DFT results

Compound & Symmetry & Functional & Remark & Result & expt. \\
\hline
HfAgLi2NaS4 & P-42m & r2SCAN & - & density 3.397 g/cc; ⟨d_NN⟩ 2.487 angstrom; cell length a 6.072 angstrom; lattice parameter c 5.985 angstrom; average nearest-neighbor distance around Ag (CN = 4) 2.614 angstrom; average nearest-neighbor distance around Li (CN = 4) 2.514 angstrom & - \\
NbYN2 & R-3m & r2SCAN & - & density 7.102 g/cc; ⟨d_NN⟩ 2.271 angstrom; cell length a 3.247 angstrom; lattice parameter c 16.12 angstrom; average distance from the Nb site to its 6 nearest neighbors 2.234 angstrom & - \\
antiperovskite AlY3C & - & PBEsol & doubtful: differences from other cells or methods may come from unequal k-meshes, smearings or other settings; without LO-TO splitting & highest-frequency Γ mode without LO–TO splitting 314 cm⁻¹ & - \\
cubic barium zirconate & Pm-3m & HSE06 & - & cell length a 4.192 angstrom; density 6.233 g/cc; ⟨d_NN⟩ 2.270 angstrom; average nearest-neighbor distance around Zr (CN = 6) 2.096 angstrom & a = 4.192 Å (cubic perovskite, powder, 300 K, X-ray diffraction), density = 6.26 g/cm³ (cubic, theoretical density) \\